DFT results

* perite PbBiO$_2$Cl: r2SCAN+D4 volume 19.4 Å³ per atom [observed: volume = 19.49 Å³/atom (diffraction)]
* Ba1 Mn2 P2 (I4/mmm): HSEsol formation energy -1.03 eV per atom